DFT results

Calculations on CsNa2TaSe3O (Cm) (at 2 GPa) with HSE06 yield an a of 9.009 Å, a b of 10.14 Å, a unit-cell parameter c of 5.794 Å, a volumetric mass density of 4.734 g/cm³, a mean nearest-neighbor separation of 2.340 Å and a shortest O–neighbor distance in the first coordination shell of 1.781 Å. Calculations on WNb3S7Te (Pm) (at 3 GPa) with r2SCAN+rVV10 yield an a of 5.732 Å, a b of 3.314 Å, a unit-cell parameter c of 12.13 Å, a volumetric mass density of 5.873 g/cm³, a mean nearest-neighbor separation of 2.457 Å and a shortest S–neighbor distance in the first coordination shell of 2.392 Å. With PBEsol, we obtain for Na2CoF2Cl2 (C2/m) (spins parallel) an a of 11.76 Å, a b of 3.593 Å, a unit-cell parameter c of 6.363 Å, a volumetric mass density of 3.038 g/cm³ and a mean nearest-neighbor separation of 2.174 Å. With r2SCAN, we obtain for In3Al2N4Sb (R3m) (at 4.5 GPa) an a of 3.484 Å, a unit-cell parameter c of 45.66 Å, a volumetric mass density of 5.981 g/cm³, a mean nearest-neighbor separation of 2.094 Å, a shortest N–neighbor distance in the first coordination shell of 1.816 Å and a maximum first-shell bond length around nitrogen of 2.241 Å. With r2SCAN, we obtain for ordered Mn3Si0.5Ge0.5C (I-42m) (+2% biaxial strain in the (001) plane) an a of 5.347 Å, a unit-cell parameter c of 8.288 Å, a volumetric mass density of 6.368 g/cm³, a mean nearest-neighbor separation of 2.088 Å, a shortest Si–neighbor distance in the first coordination shell of 2.446 Å and a maximum first-shell bond length around silicon of 2.674 Å. With r2SCAN, we obtain for Sc3Ga2Al3P8 (Cmm2) (+0.8% biaxial strain in the (001) plane) an a of 7.976 Å, a b of 7.980 Å, a unit-cell parameter c of 11.38 Å, a volumetric mass density of 2.766 g/cm³, a mean nearest-neighbor separation of 2.417 Å and a shortest Al–neighbor distance in the first coordination shell of 2.382 Å. When CeBiTe (P4/nmm) is measured, a = 4.459, c = 9.472 Å (single crystal, 298 K, single-crystal X-ray diffraction). With PBEsol, we obtain for CeBiTe (P4/nmm) an a of 4.414 Å, a unit-cell parameter c of 9.144 Å, a volumetric mass density of 8.886 g/cm³, a mean nearest-neighbor separation of 3.178 Å, a shortest Bi–neighbor distance in the first coordination shell of 3.121 Å and a maximum first-shell bond length around bismuth of 3.412 Å. With r2SCAN, we obtain for Sr2CaGa2P4 (P1) (+0.5% uniaxial strain along [100]) an a of 6.625 Å, a b of 8.203 Å, a unit-cell parameter c of 8.247 Å, a volumetric mass density of 3.657 g/cm³, a mean nearest-neighbor separation of 2.576 Å and a shortest Ga–neighbor distance in the first coordination shell of 2.362 Å. Calculations on Ir2Ga5 (C2/c) (-2% uniaxial strain along [010]) with r2SCAN yield an a of 13.16 Å, a b of 4.682 Å, a unit-cell parameter c of 7.513 Å, a volumetric mass density of 10.85 g/cm³, a mean nearest-neighbor separation of 2.501 Å and a shortest Ga–neighbor distance in the first coordination shell of 2.465 Å. With HSE06+D3, we obtain for ordered Hf0.5Zr0.5Se1.75Te0.25 (Pm) an a of 6.540 Å, a b of 3.790 Å, a unit-cell parameter c of 12.82 Å, a volumetric mass density of 6.373 g/cm³, a mean nearest-neighbor separation of 2.680 Å and a conventional unit-cell parameter β of 90.19 degrees. Calculations on ZrW2MoC4 (C2/m) with r2SCAN yield an a of 10.39 Å, a b of 3.115 Å, a unit-cell parameter c of 5.520 Å, a volumetric mass density of 11.35 g/cm³, a mean nearest-neighbor separation of 2.151 Å and a conventional unit-cell parameter β of 99.36 degrees. Calculations on ordered Ta0.5Nb0.5Mo (Pmmm) (-3% biaxial strain in the (010) plane) with r2SCAN yield an a of 3.120 Å, a b of 4.625 Å, a unit-cell parameter c of 4.500 Å, a volumetric mass density of 11.91 g/cm³, a mean nearest-neighbor separation of 2.738 Å and a shortest Nb–neighbor distance in the first coordination shell of 2.738 Å. With r2SCAN, we obtain for Ta5WCr4 (P4/mmm) (at 3 GPa) an a of 3.101 Å, a unit-cell parameter c of 15.51 Å, a volumetric mass density of 14.43 g/cm³, a mean nearest-neighbor separation of 2.674 Å and a ⟨dNN⟩ (Cr site, 8-fold coordination) of 2.670 Å. With HSE06, we obtain for PbHg3SSe3 (P3m1) an a of 4.341 Å, a unit-cell parameter c of 15.14 Å, a volumetric mass density of 7.243 g/cm³, a mean nearest-neighbor separation of 2.676 Å, a shortest Pb–neighbor distance in the first coordination shell of 2.880 Å and a maximum first-shell bond length around lead of 3.101 Å. Calculations on SnGeSi4 (P-3m1) with r2SCAN yield an a of 3.993 Å, a unit-cell parameter c of 19.73 Å, a volumetric mass density of 3.703 g/cm³ and a mean nearest-neighbor separation of 2.408 Å. In the lab, unstrained ZrTe (P-6m2) shows a = 3.763, c = 3.862 Å (diffraction). With r2SCAN, we obtain for WC-type zirconium monotelluride (-3% uniaxial strain along [1-100]) an a of 3.730 Å, a unit-cell parameter c of 3.901 Å, a volumetric mass density of 7.585 g/cm³, a mean nearest-neighbor separation of 2.910 Å, a shortest Te–neighbor distance in the first coordination shell of 2.910 Å and a maximum first-shell bond length around tellurium of 2.927 Å.